Computed values

Calculations on CsRb2InCl6 (R3, No. 146) with DFT-HSE06 yield a V/N of 37.1 Å^3/atom.

With r²SCAN+SOC, we obtain for ordered Ba0.5Sr0.5PdAs (P-3m1, No. 164) a V/N of 24.9 Å^3/atom.

With DFT-r2SCAN, we obtain for Zr3Zn2Sn (P4/mmm, No. 123) a V/N of 19.6 Å^3/atom.

With PET-OMAD-S (machine-learned potential), we obtain for Nb3Ru (Pm-3n, No. 223) a V/N of 16.7 Å^3/atom.

As measured, GaN (P63mc) has a volume of 11.52 Å³/atom (diffraction). With WC, we obtain for alpha-GaN a V/N of 11.8 Å^3/atom.

Calculations on Li2YSbTe2Se2 (P2/m, No. 10) with DFT-r2SCAN yield a V/N of 26.4 Å^3/atom.

As measured, Co2Al5 (P63/mmc) has a volume of 13.67 Å³/atom (diffraction). Calculations on Co2Al5 (C2/m, No. 12) with EAM (force field) (remark: doubtful: it relaxed to a cell whose proportions differ from the given one's by over 8%) yield a V/N of 15.0 Å^3/atom.

Calculations on Na2BaSnCl6 (R3, No. 146) with DFT-r2SCAN yield a V/N of 29.0 Å^3/atom.